DFT results

With r²SCAN-L, we obtain for TaNbB3 in Amm2 (1 + 1 superlattice) a near-Fermi-level density of states (DOS, window half-width ≈ 0.4 eV) of 0.277 states/eV per atom.
Measurements on FeNi (alloy, Fm-3m) find an ordered moment of 2.6 μB (for Fe, neutron diffuse scattering). Calculations on L10 FeNi in P4/mmm with LDA yield a near-Fermi-level density of states (DOS, window half-width ≈ 0.4 eV) of 1.069 states/eV per atom, a spin polarisation in the vicinity of the Fermi level of 1.36 % and a maximum local spin moment of 2.261 μB.
With GGA-PBEsol, we obtain for ZnTi$_{2}$N MAX phase a near-Fermi-level density of states (DOS, window half-width ≈ 0.4 eV) of 0.542 states/eV per atom.
Calculations on Ti3Pt in Pm-3n with GGA-PBEsol yield a near-Fermi-level density of states (DOS, window half-width ≈ 0.4 eV) of 1.206 states/eV per atom.
With r²SCAN, we obtain for CuFeNiCo in Pmn2$_{1}$ (m/n superlattice, m = 2, n = 2) a near-Fermi-level density of states (DOS, window half-width ≈ 0.4 eV) of 0.701 states/eV per atom, a spin polarisation in the vicinity of the Fermi level of -58.94 % and a maximum local spin moment of 2.862 μB.
With GGA-PBEsol, we obtain for ZrSrAs$_{2}$ in P6$_{3}$/mmc a near-Fermi-level density of states (DOS, window half-width ≈ 0.4 eV) of 0.217 states/eV per atom.
With GGA-PBEsol, we obtain for ordered MnRhCoAl$_{0.5}$Ga$_{0.5}$ in P-4m2 (m/n superlattice, m = 1, n = 1) a near-Fermi-level density of states (DOS, window half-width ≈ 0.4 eV) of 0.603 states/eV per atom, a spin polarisation in the vicinity of the Fermi level of 68.93 %, a maximum local spin moment of 3.062 μB, a MCA energy (positive for easy-axis anisotropy) of 0.002 meV atom⁻¹, a magnetocrystalline anisotropy energy density (positive for an easy axis) of 0.020 MJ/m³ and an orbital moment of the most magnetic element of 0.027 μB.
Calculations on ordered CaRhSi$_{0.5}$Ge$_{0.5}$N in P2$_{1}$/m (m/n superlattice, m = 2, n = 2) with GGA-PBEsol yield a near-Fermi-level density of states (DOS, window half-width ≈ 0.4 eV) of 0.210 states/eV per atom.
With r²SCAN, we obtain for GaSc$_{2}$S in P6$_{3}$/mmc a near-Fermi-level density of states (DOS, window half-width ≈ 0.4 eV) of 0.496 states/eV per atom.
Calculations on LaNbVSi2C in P4/mmm (2 + 2 superlattice) with r²SCAN yield a near-Fermi-level density of states (DOS, window half-width ≈ 0.4 eV) of 0.550 states/eV per atom.
Calculations on MgCa$_{3}$N in Pm-3m with optB88-vdW yield a near-Fermi-level density of states (DOS, window half-width ≈ 0.4 eV) of 0.700 states/eV per atom.
With SOGGA, we obtain for ordered Ba$_{0.5}$Sr$_{0.5}$MgCoGa$_{2}$ in P4/mmm (m/n superlattice, m = 1, n = 1) a near-Fermi-level density of states (DOS, window half-width ≈ 0.4 eV) of 0.556 states/eV per atom.
Calculations on Au$_{3}$Ag$_{3}$In$_{2}$Sb$_{2}$ in Pmm2 (m/n superlattice, m = 1, n = 1) with TM yield a near-Fermi-level density of states (DOS, window half-width ≈ 0.4 eV) of 0.370 states/eV per atom.
With r²SCAN, we obtain for TiWMoCo in Imm2 a near-Fermi-level density of states (DOS, window half-width ≈ 0.4 eV) of 0.754 states/eV per atom, a spin polarisation in the vicinity of the Fermi level of 22.06 % and a maximum local spin moment of 1.626 μB.
Calculations on Al$_{3}$Ni$_{2}$CoRu$_{2}$ in R3m with vdW-DF-cx yield a near-Fermi-level density of states (DOS, window half-width ≈ 0.4 eV) of 0.770 states/eV per atom, a spin polarisation in the vicinity of the Fermi level of -35.57 % and a maximum local spin moment of 1.604 μB.
With HISS, we obtain for SnInPt$_{2}$Ba$_{2}$Ge$_{4}$ in P4mm (m/n superlattice, m = 2, n = 2) a near-Fermi-level density of states (DOS, window half-width ≈ 0.4 eV) of 0.283 states/eV per atom.
Calculations on Au$_{2}$NiRu in P4mm with r²SCAN (remark: doubtful: the cells may be in different spin or electronic states, so their differences needn't come from the stated change) yield a near-Fermi-level density of states (DOS, window half-width ≈ 0.4 eV) of 0.999 states/eV per atom.
With GGA-PBEsol, we obtain for CdZr$_{3}$ in Pm-3n a near-Fermi-level density of states (DOS, window half-width ≈ 0.4 eV) of 0.954 states/eV per atom.
With v2-sregTM, we obtain for Ni2C in P63/mmc a near-Fermi-level density of states (DOS, window half-width ≈ 0.4 eV) of 0.259 states/eV per atom.
Calculations on Pd$_{2}$V$_{5}$Nb$_{5}$ in Pmmm (m/n superlattice, m = 1, n = 1) with LDA yield a near-Fermi-level density of states (DOS, window half-width ≈ 0.4 eV) of 1.188 states/eV per atom.
Calculations on RhNiW in Amm2 (m/n superlattice, m = 1, n = 1) with WC yield a near-Fermi-level density of states (DOS, window half-width ≈ 0.4 eV) of 0.702 states/eV per atom.
With BLYP, we obtain for RuCoFeGe in F-43m (m/n superlattice, m = 1, n = 1) a near-Fermi-level density of states (DOS, window half-width ≈ 0.4 eV) of 0.897 states/eV per atom, a spin polarisation in the vicinity of the Fermi level of -52.27 % and a maximum local spin moment of 2.797 μB.
Calculations on ordered HfTe$_{0.5}$Se$_{0.5}$ in Pmc2$_{1}$ with vdW-DF-cx yield a near-Fermi-level density of states (DOS, window half-width ≈ 0.4 eV) of 0.351 states/eV per atom.
With r²SCAN+SOC, we obtain for ordered Ti$_{3}$Sn$_{0.5}$Ge$_{0.5}$N in C2/m (m/n superlattice, m = 2, n = 2) a near-Fermi-level density of states (DOS, window half-width ≈ 0.4 eV) of 0.581 states/eV per atom.